- Mg3V2O8 in R-3m, (0001) surface, 13.7 Å film: GGA-PBEsol ionization potential 6.97 eV
- SrSnO3 in Cmcm, (110) surface, 9.2 Å film: r²SCAN ionization potential 5.24 eV; vs measured: SrSnO3 (Pnma): ionisation energy 7.923 eV (film, 11 nm, in situ UPS)
- trigonal ZnBeTe2 in P3m1, (11-20) facet, 8.2 Å thick film: GGA-PBEsol ionization potential 5.40 eV
- GaRhSe3, neutral selenium vacancy (V_{Se}) (next to 1 Ga and 3 Rh) in a sheet, 20-atom supercell: SCAN (remark: doubtful) ionization potential 5.33 eV
- tetragonal SnGe2 in I41/amd, (001) facet, H-passivated thin film, t = 13.5 Å: r²SCAN ionization potential 4.59 eV
- orthorhombic EuLiO2 in Pnma, (100) facet, 16.9 Å thick film: r²SCAN ionization potential 4.59 eV
- tetragonal HfGeO4 in P-421m, (100) facet, 11.6 Å thick film: WC ionization potential 7.44 eV
- orthorhombic SnCu2S3 in Imm2, (010) facet, 17.1 Å thick film: r²SCAN ionization potential 4.85 eV; vs measured: SnCu2S3 (Cc): ionisation energy 5.18 eV (powder, photoemission yield spectroscopy)